Computed values

trigonal BaMoWO6 [P-31c] was studied in MVS, where its calculated band gap E_g equals 0.00 eV.

triclinic C8H6N2O2S4 [P-1] (at 1 GPa) was studied in HISS, where its calculated band gap E_g equals 2.11 eV.

Fr3KBr4 [Cmmm] (+1.5% uniaxial strain along [010]) was studied in HSE06, where its calculated band gap E_g equals 4.89 eV.

Within HSE06, tetragonal InTe [I4/mcm] (-1.6% biaxial strain in the (100) plane) is found to have a calculated band gap E_g of 0.24 eV. Experiment gives unstrained InTe (I4/mcm) a band gap of 0.22 eV (polycrystal, optical absorption).

monoclinic C3H3BrN2O3 [P21/m] ((001)-plane biaxial strain: -1%) was studied in HISS, where its calculated band gap E_g equals 4.65 eV.

Within WC, Pb3HgS4 [Pmm2] is found to have a calculated band gap E_g of 0.00 eV.

Within PBEsol, orthorhombic Zr7In [Cmmm] (at 3 GPa) is found to have a calculated band gap E_g of 0.00 eV.

Within N12, rhombohedral TlCu2InCl6 [R-3] (-2.25% [11-20] uniaxial strain) is found to have a calculated band gap E_g of 1.45 eV.

Hf4GaS8 [F-43m] was studied in HSE12, where its calculated band gap E_g equals 0.00 eV.

Within vdW-DF-C09, rhombohedral In7P4As3 [R3m] is found to have a calculated band gap E_g of 0.00 eV.

Within r²SCAN, monoclinic Co3CuAl4 [P2/m] (+3.6% [001] uniaxial strain) is found to have a calculated band gap E_g of 0.00 eV.

monoclinic Cd5Hg2STe6 [Cm] was studied in HSE06, where its calculated band gap E_g equals 0.96 eV.

Within OFR2, rhombohedral FeMn2TiO6 [R3] is found to have a calculated band gap E_g of 0.00 eV.

monoclinic CH2Br2 [C2/c] was studied in r2SCANh, where its calculated band gap E_g equals 5.28 eV.

tetragonal RbKH2I4 [I422] (I422 configuration, 100% heteroatomic pairs) was studied in HSE06, where its calculated band gap E_g equals 4.68 eV.

Within PBEsol+SOC, Ru7Ni [Fm-3m] is found to have a calculated band gap E_g of 0.00 eV.

Within BEEF-vdW, orthorhombic HfNb2Pd15Si3 [Cmmm] is found to have a calculated band gap E_g of 0.00 eV.

Within r²SCAN, tetragonal Au3Mg4 [I4/mmm] is found to have a calculated band gap E_g of 0.00 eV.

BaAg2SiTeS2Se [P1] was studied in LDA, where its calculated band gap E_g equals 0.66 eV.

Sc3SbIn2F14 [Imm2] (at 10 GPa) was studied in sX-LDA, where its calculated band gap E_g equals 4.10 eV.

Within PBEsol+U, cubic LaAuCu4 [F-43m] is found to have a calculated band gap E_g of 0.00 eV.

Within HSE06, Lu8AsP3Sb4 [I4/mmm] (on the lattice of Sc8AsP3Sb4) is found to have a calculated band gap E_g of 0.00 eV.

Within WC, RuPt4NiSi4 [Amm2] is found to have a calculated band gap E_g of 0.00 eV.

Within PBEsol+DMFT, Mn5Pt4Au [P4/mmm] (remark: not the ground state) is found to have a calculated band gap E_g of 0.00 eV.

A15 niobium-germanium was studied in SG4, where its calculated band gap E_g equals 0.00 eV. In experiments on Nb3Ge (Pm-3n), the band gap is 0 eV (a metal, no gap).

Within r2SCANh, monoclinic NaLi2Ba3SbBi2 [Cm] is found to have a calculated band gap E_g of 1.40 eV.

Within GLLB-SC, rhombohedral cadmium hafnate [R-3] (at 6 GPa) is found to have a calculated band gap E_g of 5.48 eV.

Within DD-RSH-CAM, cubic NaBaPbNbO6 [F-43m] is found to have a calculated band gap E_g of 4.08 eV.

Within HISS, tetragonal Hf5Cd4Al [P4/mmm] is found to have a calculated band gap E_g of 0.00 eV.

Within BEEF-vdW, trigonal Ti2Ni4ZnAl [P-3m1] (-3.6% [1-100] uniaxial strain) is found to have a calculated band gap E_g of 0.00 eV.

monoclinic gold(III) chloride [P21/c] ((001)-plane biaxial strain: +1.5%) was studied in HSE06+D3(BJ), where its calculated band gap E_g equals 2.37 eV.

Within HISS+SOC, rhombohedral PtIn2GeO6 [R3] (+3.6% axial strain along [0001] at fixed cross-section) (remark: doubtful: the cell isn't fully relaxed) is found to have a calculated band gap E_g of 1.12 eV.